Calculated properties

Crystal & Space group & Case & Method & Remark & Atomic volume [Å^3/atom] & lab value \\
\hline
1T-SnSSe & - & - & r2SCAN+rVV10 & - & 24.7 & - \\
PbSi3C2Ge2 & Cm & +0.5% biaxial strain in the (001) plane & DFT-PBEsol & - & 18.0 & - \\
tetragonal ZrSrO3 & - & - & rigid-ion Morse (force field) & - & 14.1 & ZrSrO3 (Pnma): volume = 13.79 Å³/atom (diffraction) \\
CuCl2 & Fm-3m & - & PBE+D4 & - & 18.9 & CuCl2 (C2/m): volume = 21.92 Å³/atom (diffraction) \\
CuAlSiO4 & I212121 & at 3 GPa & AM05 & - & 10.6 & - \\
hexagonal NbBiSe4 & #187 & (0001) in-plane biaxial strain of -2.4% & PBE+D3(BJ) & - & 23.3 & - \\
Ni3Ag3Ga2 & Pmmm & - & DFT-PBE & - & 14.3 & - \\
NaMgHBr2 & Pmmm & at 5 GPa & DFT (LDA) & - & 18.0 & - \\
In2AlP2Sb & Imm2 & - & MACE-MPA-0 (machine-learned potential) & - & 27.3 & - \\
rock-salt AgF & #225 & +1.2% uniaxial strain parallel to [001] & optB88-vdW & - & 15.6 & unstrained AgF (Fm-3m): volume = 14.89 Å³/atom (diffraction) \\
tetragonal SnZrSe4 & #115 & - & PET-MAD-S 1.6 (machine-learned potential) & - & 25.7 & - \\
trigonal Zn5CaO6 & #156 & - & DFT-PBEsol & - & 12.6 & - \\
tetragonal Cs2SiBrI5 & #107 & - & DFT (LDA) & - & 36.5 & - \\
trigonal Ga3P2As & #156 & - & CHGNet 0.3.0+D3(BJ) (machine-learned potential) & - & 20.9 & - \\
tetragonal SnSi2CGe2 & #119 & - & DFT-r2SCAN & - & 19.1 & - \\
rock-salt HfC & #225 & (001) in-plane biaxial strain of -3% & DFT-PBEsol & - & 11.6 & - \\
beta-quartz GeO2 & P6222 & - & PET-OMat-S (machine-learned potential) & - & 16.8 & GeO2 (P42/mnm): volume = 9.26 Å³/atom (diffraction) \\
tetragonal V2NdSrO5 & #123 & - & PET-OMat-S (machine-learned potential) & - & 13.3 & - \\
orthorhombic SiGe & #40 & -0.8% uniaxial strain parallel to [100] & DFT-r2SCAN & - & 21.2 & - \\
monoclinic Zn3CdO4 & #12 & - & SevenNet-l3i5 (machine-learned potential) & - & 11.1 & - \\
monoclinic Co3Mn & #10 & - & DFT-PBE & - & 11.6 & - \\
tetragonal AgLaSb2 & #129 & - & DFT (LDA) & - & 25.0 & - \\
mu-Nb6Fe7 & R-3m & +2% biaxial strain in the (0001) plane & MEAM (force field) & - & 14.7 & - \\
cubic BiCrSrBaSe6 & #216 & - & SevenNet-l3i5 (machine-learned potential) & - & 29.2 & - \\
hexagonal Sr2Na2CS & #174 & +1.5% uniaxial strain parallel to [0001] & SevenNet-l3i5+D3(BJ) (machine-learned potential) & - & 21.2 & - \\
rhombohedral RbAsF6 & #148 & -1.6% uniaxial strain parallel to [0001] & PBE+D3 & doubtful: this method may have relaxed the cell to another structure than the given one & 16.2 & - \\
monoclinic LaP5 & #11 & (001) in-plane biaxial strain of +1.5% & DFT-PBE & doubtful: this method may have relaxed the cell to another structure than the given one & 21.6 & - \\
trigonal ZnMgSe2 & #156 & - & PET-OMAD-S (machine-learned potential) & - & 24.2 & - \\
tetragonal Al5CuTaW & #123 & - & EAM (force field) & - & 16.1 & - \\
monoclinic ZrO2 & - & - & DFT-PBEsol & - & 11.6 & volume = 11.88 Å³/atom (diffraction) \\
LuLaCrGa6 & F-43m & - & PET-OMat-S (machine-learned potential) & - & 19.3 & - \\
orthorhombic AgNi3 & #65 & - & EAM (force field) & - & 12.9 & - \\